SrAlGeH (P3m1): theory against experiment

Highest zone-center phonon (calculated without LO-TO splitting): calculated: PET-MAD-S 1.6 (machine-learned potential) 1277 cm⁻¹; SevenNet-0 (machine-learned potential) 1001 cm⁻¹; DFT-LDA 1231 cm⁻¹; rev-vdW-DF2 1208 cm⁻¹; GGA-PBEsol 1208 cm⁻¹; r²SCAN 1303 cm⁻¹ | lab: 1220 cm⁻¹ (powder, FT-IR absorption in a KBr pellet); 1250 cm⁻¹ (powder, infrared and inelastic neutron scattering)
Lattice constant c: calculated: GGA-PBEsol 4.84 Å; r²SCAN 4.991 Å | lab: 4.969 Å (295 K, powder X-ray diffraction); 4.971 Å (powder diffraction)
Lattice constant a: calculated: r²SCAN 4.24 Å; GGA-PBEsol 4.231 Å | lab: 4.242 Å (295 K, powder X-ray diffraction); 4.244 Å (powder diffraction)